At the DFT-PBE level, orthorhombic In3PAs2 [Imm2] (remark: without LO-TO splitting) shows a top zone-centre optical mode of 293 cm⁻¹.
At the SevenNet-l3i5 (machine-learned potential) level, orthorhombic Pd3Ni3Sn2 [Pmm2] (remark: without LO-TO splitting) shows a top zone-centre optical mode of 222 cm⁻¹.
At the DFT-PBE level, rhombohedral PbTiSb2 [R3m] (uniaxial [0001] strain of -3.6%) (remark: without LO-TO splitting) shows a top zone-centre optical mode of 249 cm⁻¹.
According to DFT-PBEsol, rhombohedral Zn2SeTe [R3m] (+1% equibiaxial strain in (0001)) (remark: without LO-TO splitting) has a top zone-centre optical mode of 211 cm⁻¹.
According to DFT (LDA), 2H-AlP ((11-20) plane strained biaxially by -3.6%, remaining dimensions unchanged) (remark: without LO-TO splitting) has a top zone-centre optical mode of 482 cm⁻¹.
At the PET-OMAD-S (machine-learned potential) level, monoclinic Ta2PSbS2 [Cm] (remark: without LO-TO splitting) shows a top zone-centre optical mode of 404 cm⁻¹.
According to MACE-MPA-0 (machine-learned potential), cubic FeAl [Pm-3m] (uniaxial [001] strain of +1%) (remark: without LO-TO splitting) has a top zone-centre optical mode of 294 cm⁻¹.
At the PET-OMAD-S (machine-learned potential) level, orthorhombic In2GaP3 [Imm2] (remark: without LO-TO splitting) shows a top zone-centre optical mode of 355 cm⁻¹.
According to PET-MAD-S 1.6 (machine-learned potential), CsAuF2 [R-3m] (remark: without LO-TO splitting) has a top zone-centre optical mode of 218 cm⁻¹.
At the DFT-PBE level, B20 CoSi [P213] (-1% uniaxial strain along [001]) (remark: without LO-TO splitting) shows a top zone-centre optical mode of 429 cm⁻¹. Experiment gives unstrained CoSi (B20 cubic, P213) a highest zone-centre phonon of 423.4 cm⁻¹ (single crystal, 40 K, inelastic neutron scattering).
At the DFT (LDA) level, hexagonal MoP (-2.25% equibiaxial strain in (0001)) (remark: without LO-TO splitting) shows a top zone-centre optical mode of 440 cm⁻¹. Experimentally, unstrained MoP (P-6m2) has a highest zone-centre phonon of 409 cm⁻¹ (single crystal, Raman at room temperature).
At the GFN1-xTB (tight binding) level, wurtzite InN [P63mc] (+0.75% uniaxial strain along [1-100]) (remark: without LO-TO splitting) shows a top zone-centre optical mode of 431 cm⁻¹. When InN (F-43m) is measured, the highest zone-centre phonon is 457 cm⁻¹ (film, Raman scattering).